{"formula": "Cs2 Pd1 Se8", "sg": "I4_1/acd, no. 142", "xc": "r2SCAN+D4", "cell volume per atom [Å³/atom]": 34}
{"formula": "bcc Fe", "experiment": "saturation moment per atom = 2.22 μB (from saturation magnetisation)", "xc": "MS2", "net spin moment [μB per atom]": 2.0}
{"formula": "sylvanite AgAuTe4", "xc": "B3LYP", "second-order elastic constant C33 [GPa]": 56.4, "second-order elastic constant C44 [GPa]": 11.2, "second-order elastic constant C66 [GPa]": 13.0}
{"formula": "C15 LaRh2", "xc": "GGA-PBE", "ΔHf [eV/atom]": -0.7}
{"formula": "S3 Ti1", "sg": "P2_1/m, no. 11", "experiment": "volume = 18.12 Å³/atom (293 K, diffraction)", "xc": "rev-vdW-DF2", "cell volume per atom [Å³/atom]": 18}
{"formula": "alpha-CuN3", "xc": "r2SCANh", "remark": "of the electrons alone, at long wavelengths", "refractive index n": 2.11, "Δn": 0.876}
{"formula": "B1 In2 O12 P3", "sg": "P6_3/m, no. 176", "case": "at the r²SCAN equilibrium geometry", "xc": "DD-RSH-CAM with spin-orbit coupling", "calculated lowest direct bandgap [eV]": 8.67}
{"formula": "Heusler Co2TiAl", "xc": "optB88-vdW", "cell volume per atom [Å³/atom]": 12}